At the hybrid DFT (HSE06) level, a Na_Sr center in Sr2SnO4 (Cmce) (1-in-8 replacement) shows a theoretical largest energy gap near the Fermi level of 3.688 eV, a theoretical HOMO-LUMO gap of 0.655 eV, a M_tot per cell of 1 μ_B and a maximum local spin moment of 0.574 μ_B. Measurements on undoped Sr2SnO4 (Cmce) find an optical gap of 4.6 eV (roughly, at an unstated temperature, by optical absorption).
At the HSE03 level, a (010) film of Ta2NbP (about 14 Å thick (on the ordered crystal's own axes), with Mo for the outermost Nb) shows a theoretical band gap of 0.00 eV.
According to DFT (r2SCAN), Si substituting for Al (next to 1 Ni and 7 Ru) in Ru6NiAl7 (R-3) (1 in 14) has a unit-cell edge length a of 11.09 Å, a cell parameter along the c axis of 5.121 Å, a doped-site bond distance d_avg, averaged over the 8 nearest neighbours of 2.516 Å and a ΔV_atom/V_atom of -0.658 %.
According to HISS, Cd4HgSSe4 (Imm2) has a CBM effective mass of 0.12 m_0.
At the TM level, MgHf2C(11-20) (R-3m) (t_film = 6.5 Å) (remark: doubtful: it includes the strain energy of another functional's geometry) shows a surface energy per unit area of 2.38 J/m2.
According to DFT (r2SCAN), Sc4TiO4Se4(100) (C2/m) (t_film = 19.7 Å) has a theoretical band gap of 0.00 eV.
According to DFT (r2SCAN), Bi2VSbO8 (I-4) has a θ_D from elastic constants of 300.1 K.
At the DFT-PBEsol level, the (100) surface of CaTaIr (P4/nmm) (6.7 Å film) shows a N(E) within ~0.2 eV of E_F of 1.288 states/eV per atom.
According to DFT-PBEsol, a Sn_Ta center in M'-YTaO4 (1-in-4 replacement) has a M_tot per cell of 1 μ_B and a maximum local spin moment of 0.219 μ_B.
According to r2SCAN+SOC, a Tl_In center (site 2 of 2) in Zr3In (P63/mmc) (1-in-8 replacement) has a N(E) within ~0.4 eV of E_F of 0.892 states/eV per atom.
At the DFT-PBEsol level, an In_Mg center in wurtzite MgTe (1-in-18 replacement) shows an energy of substitution of 1.89 eV.
According to MACE-MPA-0 (machine-learned potential), a S_O center (next to 4 Lu) in pyrochlore Lu2Ir2O7 (1-in-28 replacement) has an energy of substitution of 5.43 eV.
At the MS1 level, a Ga_Al center in Sr2Al3Sn (R-3m) (1-in-12 replacement) shows a N(E) within ~0.4 eV of E_F of 0.400 states/eV per atom.
At the DFT (r2SCAN) level, VFePt2(100) (Pmmn) (t_film = 8.6 Å) (remark: doubtful) shows a work function φ of 4.81 eV.
According to SevenNet-0 (machine-learned potential), Pd3AuBi6Sb2 (R-3) has an elastic modulus C44 of 8.14 GPa, an isotropic Poisson ratio (VRH) of 0.446, a longitudinal sound speed in the polycrystalline material of 2.731 km/s, a transverse sound velocity v_t of the polycrystalline aggregate of 0.853 km/s and a θ_D from elastic constants of 97.05 K.
At the WC level, Ga substituting for Al (site 2 of 4) in Hf3NbAl8 (Cm) (1 in 24) (remark: doubtful: it includes the strain energy of another functional's geometry) shows an energy of substitution of -0.02 eV.